{"compound": "ordered MoTe1.75S0.25", "space_group": "Cm", "system": "(001) in-plane biaxial strain of -1.5%", "method": "HSE06@PBE", "theoretical smallest valence-to-conduction band gap at the same k-point [eV]": 1.219}
{"compound": "O4TaTi", "space_group": "R-3m", "method": "CHGNet 0.3.0 (machine-learned potential)", "V/N [Å³/atom]": 10.0}
{"compound": "ilmenite zinc metastannate", "system": "(10-10) in-plane biaxial strain of +0.5%", "method": "DFT (PBEsol)", "V/N [Å³/atom]": 11.5}
{"compound": "AgCuS", "space_group": "Cmcm", "system": "-2.4% uniaxial strain along [100]", "method": "HSEsol", "theoretical bandgap energy [eV]": 0.76, "measured": "unstrained AgCuS (room-temperature orthorhombic (beta), Cmc21): band gap 0.9 eV (optical diffuse reflectance)"}
{"compound": "Bi2Pd", "space_group": "I4/mmm", "system": "uniaxially strained by -3.6% along [110]", "method": "DFT-LDA", "D(E) averaged from about 0.2 eV below to about 0.2 eV above EF [states/eV per atom]": 0.398, "mean carrier speed at the Fermi energy [10⁵ m/s]": 9.128, "uniaxial stress (tension positive) [GPa]": -2.083}
{"compound": "copper(II) sulfide (CuS)", "space_group": "Pmmn", "method": "r2SCAN+D3(BJ)", "theoretical density [g/cm³]": 5.080, "mean nearest-neighbour distance [angstrom]": 2.252, "a-axis lattice constant [angstrom]": 2.705, "lattice parameter b [angstrom]": 3.846, "lattice constant c [angstrom]": 6.009, "mean S-site bond distance (CN = 4) [angstrom]": 2.405, "measured": "CuS (covellite, P63/mmc): density 4.7 g/cm³ (specific gravity)"}
{"compound": "MnPtNi6", "space_group": "P4/mmm", "system": "+1% uniaxial strain along [110]", "method": "DFT (PBEsol)", "V/N [Å³/atom]": 11.3}
{"compound": "ordered Ba0.5Sr0.5ZrO3", "space_group": "I-42m", "method": "vdW-DF-cx", "remark": "doubtful", "harmonic average of the effective mass of holes over crystal directions [m_e]": 2.761}
{"compound": "Ge5Si9", "space_group": "R3m", "system": "+1.5% uniaxial strain along [0001]", "method": "Tersoff (force field)", "V/N [Å³/atom]": 21.1}
{"compound": "AlCu", "space_group": "R-3m", "system": "uniaxially strained by +0.5% along [0001]", "method": "TPSS", "theoretical bandgap energy [eV]": 0.00, "measured": "unstrained AlCu (body-centered orthorhombic): band gap 0 eV (metallic, no gap)"}
{"compound": "O6SnSr2Ti", "space_group": "Pmm2", "method": "SevenNet-0 (machine-learned potential)", "V/N [Å³/atom]": 13.2}
{"compound": "α-tantalum", "system": "(110) in-plane biaxial strain of +1.5%", "method": "DFT (PBEsol)", "D(E) averaged from about 0.2 eV below to about 0.2 eV above EF [states/eV per atom]": 1.367, "mean carrier speed at the Fermi energy [10⁵ m/s]": 5.880, "mean in-plane normal stress in the tension-positive convention [GPa]": 4.146}
{"compound": "PbSe4SnZn", "space_group": "I-4", "system": "uniaxially strained by -2% along [001]", "method": "HSE06@PBE", "theoretical bandgap energy [eV]": 1.10}
{"compound": "Ca3AsSb", "space_group": "Pm-3m", "system": "+2.4% uniaxial strain along [110], other dimensions held", "method": "DFT (PBEsol)", "remark": "without LO-TO splitting", "ω_max(Γ) [1/cm]": 317}
{"compound": "FLi2", "space_group": "P-3m1", "system": "uniaxially strained by -0.8% along [11-20]", "method": "DFT (PBEsol)", "remark": "doubtful", "D(E) averaged from about 0.2 eV below to about 0.2 eV above EF [states/eV per atom]": 0.134}
{"compound": "A15 niobium-germanium", "space_group": "Pm-3n", "system": "(110) in-plane biaxial strain of +2%", "method": "DFT-LDA", "V/N [Å³/atom]": 16.5, "measured": "unstrained Nb3Ge (Pm-3n): volume 17.25 Å³/atom (diffraction)"}
{"compound": "O3Tl4", "system": "two-dimensional structure", "method": "vdW-DF-cx", "ionization energy [eV]": 4.46}
{"compound": "face-centered cubic ruthenium", "method": "DFT-LDA", "C44 [GPa]": 276.2, "ν_VRH": 0.253, "polycrystalline longitudinal sound velocity [km s⁻¹]": 7.049, "polycrystalline transverse sound velocity [km s⁻¹]": 4.053, "Debye temperature (elastic) [K]": 568.7, "measured": "Ru (P63/mmc): longitudinal speed of sound 6.75 km/s (single crystal); Ru (hcp, P63/mmc): Poisson's ratio 0.25, transverse speed of sound 3740 m/s; Ru (hexagonal, P63/mmc): Debye temperature 600 K"}
{"compound": "AgGaMg2Se4", "space_group": "Pmn21", "method": "optB86b-vdW", "harmonic average of the effective mass of holes over crystal directions [m_e]": 0.489}
{"compound": "NiPd", "space_group": "R-3m", "method": "DFT (PBE)", "theoretical density [g/cm³]": 10.28, "mean nearest-neighbour distance [angstrom]": 2.536, "a-axis lattice constant [angstrom]": 2.689, "lattice constant c [angstrom]": 25.55, "mean Ni-site bond distance (CN = 12) [angstrom]": 2.613}
{"compound": "Ag2CoCu", "space_group": "P-6m2", "system": "(0001) in-plane biaxial strain of -0.5%", "method": "EAM (force field)", "energy difference ΔE with respect to the unstrained lattice [meV per atom]": 0.531, "mean in-plane normal stress in the tension-positive convention [GPa]": -1.177}
{"compound": "TaWCN", "space_group": "R3m", "method": "rVV10", "remark": "doubtful: it includes the strain energy of another functional's geometry", "E_form [eV per atom]": -0.28}
{"compound": "AlBi2LuO6", "space_group": "P4/mmm", "system": "cell parameters taken from Bi2ScAlO6", "method": "optB86b-vdW", "D(E) averaged from about 0.2 eV below to about 0.2 eV above EF [states/eV per atom]": 0.139}
{"compound": "Ba2H3NO6", "space_group": "P-62m", "method": "DFT (PBE)", "a-axis lattice constant [angstrom]": 7.028, "lattice constant c [angstrom]": 3.831, "theoretical density [g/cm³]": 3.929, "mean nearest-neighbour distance [angstrom]": 1.380, "measured": "a = 6.907, c = 3.803 Å (single crystal, single-crystal X-ray diffraction)"}
{"compound": "NiO4SnZn", "space_group": "Imma", "method": "PBE+U", "V/N [Å³/atom]": 11.8}
{"compound": "FeO3RbSr", "space_group": "Cmce", "method": "PBE+U", "a-axis lattice constant [angstrom]": 5.865, "lattice parameter b [angstrom]": 11.47, "lattice constant c [angstrom]": 12.54}
{"compound": "Ba2ClP", "space_group": "R-3m", "system": "uniaxially strained by -1.6% along [11-20]", "method": "PET-OMat-S (machine-learned potential)", "V/N [Å³/atom]": 36.1, "measured": "unstrained Ba2ClP (R-3m): volume 35.15 Å³/atom (diffraction)"}
{"compound": "BaNb3O6", "space_group": "R3m", "system": "+1% uniaxial strain along [0001]", "method": "DFT (PBEsol)", "a-axis lattice constant [angstrom]": 12.13, "lattice constant c [angstrom]": 2.882, "theoretical density [g/cm³]": 6.943, "mean nearest-neighbour distance [angstrom]": 2.118, "shortest Nb–neighbor distance in the first coordination shell [angstrom]": 2.062, "longest Nb–neighbour distance in the first coordination sphere [angstrom]": 2.200, "measured": "unstrained BaNb3O6 (R3m): a = 11.433, c = 3.495 Å (diffraction)"}
{"compound": "ordered Al1.5Ga0.5O3", "space_group": "R-3", "system": "R-3 chemical order, 50% hetero-pairs", "method": "PBE+D3(BJ)", "remark": "doubtful: it includes the strain energy of another functional's geometry", "E_form [eV per atom]": -2.74}
{"compound": "MoN2V", "space_group": "P3m1", "system": "(0001) in-plane biaxial strain of -0.5%", "method": "MACE-MPA-0 (machine-learned potential)", "energy difference ΔE with respect to the unstrained lattice [meV per atom]": 0.953, "mean in-plane normal stress in the tension-positive convention [GPa]": -3.240}
{"compound": "ordered Ge0.5Si0.5O2", "space_group": "C2", "system": "+3% biaxial strain in (010), no Poisson relaxation", "method": "rigid-ion Morse (force field)", "mean in-plane normal stress in the tension-positive convention [GPa]": 2.544}
{"compound": "Co9Cu5", "space_group": "P3m1", "method": "EAM (force field)", "min. optical phonon freq. at Γ (imag. as negative) [1/cm]": 27.02}